Calculations on Si4C2SnGe (I-4) with LDA yield a bulk modulus of 128 GPa. With optB88-vdW, we obtain for a substitutional Cd impurity at the Mn site (Cd_Mn) in MnS (R3̄m, no. 166) (1 of 14 replaced) a net spin magnetization integrated over the cell of 5 Bohr magnetons and a highest spin magnetic moment among all atomic sites of 4.317 Bohr magnetons. With PBEsol, we obtain for neutral H in an interstitial position (Hᵢ) in RuO₂ (P4₂/mnm, no. 136) (supercell size: 24 atoms, chemical potential limit: O-rich) a formation enthalpy of -0.22 eV. Calculations on the (112̄0) surface of Cd₂ZnS₃ (P3m1, no. 156) (d_slab = 6.1 Å) with PBE yield an ionization potential (IP) of 5.95 eV. Calculations on a neutral F vacancy (site 4 of 4) in Mg3CdF8 (P2/m) (24-atom cell, from the pure elements) with r2SCAN yield a formation enthalpy of 7.04 eV. With PBE, we obtain for Al₆As₅P (P31m, no. 157) a theoretical density of 3.398 g/cm3, an avg. NN distance r_NN of 2.444 angstrom, a unit-cell parameter a of 6.963 angstrom, a cell parameter along the c axis of 6.605 angstrom, an average nearest-neighbor distance around P (CN = 4) of 2.401 angstrom and an average nearest-neighbor distance around As (CN = 4) of 2.480 angstrom. In experiments on MnSnO3 (R-3), the volume is 12.02 Å³/atom (diffraction). With SevenNet-l3i5 (machine-learned potential), we obtain for MnSnO3 (R32) (remark: not the ground state) an average volume per atom of 12.5 Å3/atom. With PBE, we obtain for RuAsP (Pmn2₁, no. 31) a unit-cell parameter a of 2.953 angstrom, a lattice parameter b of 5.320 angstrom and a cell parameter along the c axis of 6.077 angstrom. Calculations on a neutral Ga self-interstitial (Gaᵢ) in Ga₂TeSe (P6₃mc, no. 186) (pure-element reservoirs, 32-atom supercell) with PBE+D3(BJ) (remark: doubtful) yield a formation enthalpy of 0.96 eV. With PBEsol+D3(BJ), we obtain for a substitutional I impurity at the Br site (I_Br) in a sheet of AuBr (1 of 18 replaced) (remark: doubtful) an electron affinity of 3.24 eV. Calculations on neutral H in an interstitial position (Hᵢ) in NbTi₃O₈ (Cmmm, no. 65) (pure-element reservoirs, 24-atom supercell) with optB88-vdW (remark: doubtful: it includes the strain energy of another functional's geometry) yield a formation enthalpy of 0.73 eV. Calculations on In₃Al₂As₅ (R3m, no. 160) with PET-MAD-S 1.6 (machine-learned potential) yield an average volume per atom of 26.1 Å3/atom. With MACE-MPA-0 (machine-learned potential), we obtain for the (110) surface of ZrTi₃N₄ (P4/mmm, no. 123) (d_slab = 6.5 Å) a γ_surf of 1.32 J m⁻². With PBEsol, we obtain for In₃PAsSb (P3m1, no. 156) a unit-cell parameter a of 4.344 angstrom, a cell parameter along the c axis of 10.68 angstrom, a theoretical density of 5.446 g/cm3, an avg. NN distance r_NN of 2.620 angstrom and a smallest interatomic separation of 2.539 angstrom. Calculations on a sheet of NbMoReS6 (Cm) (2 layers) with r2SCAN+D3(BJ)-ATM (remark: doubtful) yield an ionization potential (IP) of 5.52 eV. With PBE, we obtain for a neutral Sn vacancy (next to 5 S and 1 Se) in a sheet of TiSn3S7Se (36-atom cell, from the pure elements) a formation enthalpy of 2.82 eV.